Calculated properties

compound; space group; case; functional; remark; average volume per atom [A^3/atom]; expt.
Pb4SnSe5; I4/mmm, No. 139; -; GFN1-xTB (tight binding); -; 25.2; -
Pb4SSe3; R-3m; -; DFT (PBEsol); -; 27.7; -
skutterudite RhSb3; -; -; PET-OMAD-S (machine-learned potential); -; 24.8; volume = 24.59 Å³/atom (diffraction)
RuIrNiCu; Pmm2, No. 25; -1.5% [100] uniaxial strain; PET-OMat-S (machine-learned potential); -; 12.8; -
Ru2MnSn; Fm-3m; -; MACE-MPA-0 (machine-learned potential); not the ground state; 15.3; -
PbCdSeTe; R3m, No. 160; under an applied pressure of 1.5 GPa; r2SCAN meta-GGA; -; 27.9; -
Eu2Ni2Tl; P4/mbm; -; PBE+U; -; 23.2; -
Sc2TaNbO8; P2; -; r2SCAN meta-GGA; -; 11.7; -
zinc-blende ZnO; -; -; PET-OMat-S+D3(BJ) (machine-learned potential); -; 12.1; ZnO (P63mc): volume = 11.90 Å³/atom (293 K, diffraction)
O3-type NaCrO2; -; -; DFT (PBEsol); not the ground state; 10.1; -
Zr3Ge3N8; C2; -0.5% biaxial strain in the (100) plane; r2SCAN meta-GGA; -; 12.7; -
Ga4B3P7; Cm, No. 8; -; PET-OMat-S+D3(BJ) (machine-learned potential); -; 16.0; -